DFT results

| compound | symmetry | system | method | computed band-gap energy [eV] | measured |
|---|---|---|---|---|---|
| MnNiS2O8 | P-3m1 | - | rev-vdW-DF2+U+SOC | 3.6 | - |
| C16H4Cl4N4 | P-1 | - | rev-vdW-DF2 | 1.7 | - |
| 2H-MoTe2 | - | +4.5% shear strain between [1-100] and [0001] | HSE06 | 1.2 | unstrained MoTe2 (2H, P63/mmc): band gap = 0.86 eV (300 K, near-infrared transmission in diamond anvil cell) |
| In2O3 | P6_3mc | at 12 GPa | r2SCAN | 0.0 | In2O3 (Ia-3): optical gap = 3.75 eV (direct, undoped) |